DFT results

We ran GGA-PBEsol on tetragonal Al2MgSe4 [I-42m] and found that its modulus of rigidity (Hill average) is 17.95 GPa, its VRH-averaged elastic modulus E is 46.62 GPa, its C11 is 59.43 GPa, its C12 is 46.15 GPa and its C13 is 24.73 GPa.
When monoclinic Ca2O2Cl3 [C2/m] (-3% uniaxial strain along [100]) is calculated with GGA-PBEsol, the atomic volume is 21.3 Å³ per atom.
When β-aluminium titanate [Cmcm] is calculated with r2SCAN meta-GGA, the ε(0) is 14.3.
We ran r2SCAN meta-GGA on hexagonal CuLiS [P-6m2] and found that its formation energy from the elements is -0.78 eV atom⁻¹.
When monoclinic Ge2STe [Cm] (+1.5% biaxial strain in the (100) plane) is calculated with DFT-LDA, the strain energy is 3.196 meV/atom and the mean in-plane normal stress in the tension-positive convention is 1.531 GPa.
When orthorhombic GaInPSb [Pmm2] is calculated with HSE06 hybrid DFT, the calculated minimum vertical band gap is 0.547 eV.
When trigonal Sc3N2 [P-3m1] is calculated with GGA-PBEsol, the bulk modulus K is 129 GPa.
When tetragonal B7N5P2 [I-4m2] is calculated with r2SCAN meta-GGA, the atomic volume is 7.4 Å³ per atom.
When rhombohedral scandium tribromide (ScBr3) [R-3] is calculated with HSE06+D3, the calculated band gap Eg is 4.41 eV. Measurements on it find an optical gap of 3.5 eV (p to d band edge, approximate, optical absorption).
When orthorhombic Ga2RhMg3 [Immm] (+1% uniaxial strain along [100]) is calculated with optB86b-vdW, the average DOS within approximately ±0.2 eV of the Fermi level is 0.453 states/eV per atom.
We ran GGA-PBEsol on orthorhombic MoBiN3 [Cmcm] (-1% biaxial strain in the (001) plane) and found that its atomic volume is 14.0 Å³ per atom.
We ran BEEF-vdW on tetragonal Ru4Ti4C3N [I4mm] and found that its average DOS within approximately ±0.4 eV of the Fermi level is 0.576 states/eV per atom.
We ran r2SCAN+D4 on monoclinic Ag4SrBa3Se6 [Cm] (-1.5% biaxial strain in the (100) plane) and found that its calculated minimum vertical band gap is 1.512 eV.
When BaSnV2O8 [P-3m1] is calculated with BEEF-vdW, the electron band mass is 3.00 m_0.
We ran PBE0 on monoclinic PbSnSi2O8 [P2/m] and found that its calculated band gap Eg is 3.30 eV.
We ran PBEsol+D3 on orthorhombic Ga5P4Sb [Imm2] (+1% biaxial strain in the (100) plane, other dimensions held) and found that its strain energy is 2.580 meV/atom and its mean in-plane normal stress in the tension-positive convention is 1.893 GPa.
We ran AM05 on trigonal TaZr2SiC4 [P3m1] and found that its average DOS within approximately ±0.2 eV of the Fermi level is 0.397 states/eV per atom.
When zinc-blende BP [F-43m] is calculated with vdW-DF3-opt2, the atomic volume is 11.7 Å³ per atom. When BP (F-43m) is measured, the volume is 11.77 Å³/atom (diffraction).
When orthorhombic ZnHg3S2Te2 [Pmm2] (+2.4% biaxial strain in the (001) plane) is calculated with DFT-LDA, the lowest q = 0 optical phonon frequency ν_opt (minus sign if imaginary) is 14.35 cm^-1.
We ran HSE06 hybrid DFT on orthorhombic SrB2Te4 [Cccm] and found that its calculated band gap Eg is 0.99 eV.
When Mg2AgAlTe4 [I-42m] is calculated with r2SCAN+rVV10, the formation energy from the elements is -0.71 eV atom⁻¹.
When Sr2Cr2OS2F2 [I4/mmm] (at 12 GPa) is calculated with r2SCAN meta-GGA, the average DOS within approximately ±0.2 eV of the Fermi level is 0.252 states/eV per atom, the spin polarization near EF is 76.71 % and the highest spin magnetic moment among all atomic sites is 3.110 μB.
When L10 PtCo (-1.2% uniaxial strain along [110]) is calculated with MEAM (force field) (remark: without LO-TO splitting), the maximum zone-center phonon frequency (no LO-TO splitting) is 222 cm^-1.
When rhombohedral lithium niobite (LiNbO2) [R3m] is calculated with HSE06 hybrid DFT, the calculated band gap Eg is 2.46 eV.